Computed values

NaLi2AsBr6 [R-3] by DFT-PBEsol -> average volume per atom 26.6 Å³/atom
CdSnAsSb [I212121] by DFT-PBEsol -> average volume per atom 31.1 Å³/atom
trigonal BaSrAg2Ga2 intermetallic [P-3m1] by SCAN+rVV10 -> average volume per atom 26.8 Å³/atom
rhombohedral BaCuZnGa intermetallic [R3m] by DFT-PBEsol -> average volume per atom 22.7 Å³/atom
NaHTe [P21/m] by DFT-r2SCAN -> average volume per atom 24.0 Å³/atom
tetragonal thallium indium telluride TlInTe2 [I-4m2] by DFT-PBEsol -> average volume per atom 33.8 Å³/atom [observed: TlInTe2 (I4/mcm): volume 32.38 Å³/atom (diffraction)]
GaAs [P42/mnm], +2.4% biaxial strain in the (001) plane by SCAN+rVV10 (remark: doubtful: the cell isn't fully relaxed) -> average volume per atom 24.7 Å³/atom [observed: unstrained GaAs (F-43m): volume 22.59 Å³/atom (diffraction)]
tetragonal aluminum phosphide AlP [P42/mnm], (100)-plane biaxial strain: +1.5% by SG4 -> average volume per atom 21.2 Å³/atom
tetragonal HfN2STi [I4mm], (001)-plane biaxial strain: -0.5% by LC-ωPBE+SOC -> average volume per atom 17.8 Å³/atom
hexagonal-diamond Ge [P63/mmc] by vdW-DF3-opt2 -> average volume per atom 23.2 Å³/atom [observed: Ge (Fd-3m): volume 22.64 Å³/atom (298 K, diffraction)]
trigonal barium zirconium aluminum oxide Ba3ZrAl2O9 [P-3m1] by MACE-MPA-0 (machine-learned potential) -> average volume per atom 13.3 Å³/atom
rocksalt SeSr by DFT-PBEsol -> average volume per atom 29.8 Å³/atom [observed: volume 30.23 Å³/atom (diffraction)]
rhombohedral Pb5S4Te [R-3m] by DFT (LDA) -> average volume per atom 26.4 Å³/atom
cinnabar-type HgSe, (11-20)-plane biaxial strain: -1.5% by r2SCAN+D3(BJ) -> average volume per atom 25.9 Å³/atom [observed: unstrained HgSe (F-43m): volume 28.07 Å³/atom (diffraction)]
monoclinic WPt5 intermetallic [P2/m] by vdW-DF2 -> average volume per atom 17.2 Å³/atom
tetragonal sodium barium titanium oxide NaBaTi2O6 [P4/mmm] by DFT-PBEsol -> average volume per atom 12.0 Å³/atom
monoclinic indium aluminum sulfide InAlS3 [C2/m] by MACE-MPA-0+D3(BJ) (machine-learned potential) -> average volume per atom 22.6 Å³/atom
PbMgBiH [P4/nmm] by DFT (LDA) -> average volume per atom 22.2 Å³/atom
monoclinic scandium aluminum telluride ScAlTe3 [P21/m] by DFT (LDA) -> average volume per atom 30.6 Å³/atom
orthorhombic Ca6Ni2PdIn3 intermetallic [Cmmm] by DFT-PBEsol -> average volume per atom 23.4 Å³/atom
orthorhombic YCoSn2 intermetallic [Cmcm] by SG4 -> average volume per atom 20.0 Å³/atom
rhombohedral MoPd4 intermetallic [R-3m], (0001)-plane biaxial strain: -1.5% by MEAM (force field) -> average volume per atom 14.7 Å³/atom
tetragonal Ru2NiAl2 intermetallic [I4mm] by HISS -> average volume per atom 12.6 Å³/atom
epsilon-NTi2 by MS0 -> average volume per atom 12.3 Å³/atom [observed: volume 12.37 Å³/atom (diffraction)]
Ta2CrIr [P4/mmm], -3.6% biaxial strain in the (001) plane by DFT-r2SCAN -> average volume per atom 14.9 Å³/atom
L12 AlNi3, (001)-plane biaxial strain: +1.6% by MS0 -> average volume per atom 11.0 Å³/atom
NiSe2 [P-3m1], -2.4% biaxial strain in the (0001) plane by r2SCAN+D3(BJ) -> average volume per atom 17.7 Å³/atom [observed: unstrained NiSe2 (Pa-3): volume 17.65 Å³/atom (diffraction)]
V2Al [Cmcm], at 6 GPa by r2SCAN+D3(BJ)-ATM -> average volume per atom 13.2 Å³/atom
cubic MgY2In intermetallic [Fm-3m] by DFT-r2SCAN -> average volume per atom 26.6 Å³/atom
C40 CrSi2 [P6222], (0001)-plane biaxial strain: -3% by PET-MAD-S 1.6 (machine-learned potential) -> average volume per atom 11.2 Å³/atom [observed: unstrained CrSi2 (P6422): volume 12.02 Å³/atom (diffraction)]
tetragonal Hg3SSe2 [I-4m2] by DFT-HSE06 -> average volume per atom 28.3 Å³/atom
tetragonal PtMn intermetallic [P4/mmm], +1.6% uniaxial strain parallel to [001] by DFT-r2SCAN -> average volume per atom 14.8 Å³/atom [observed: unstrained PtMn (P4/mmm): volume 13.79 Å³/atom (diffraction)]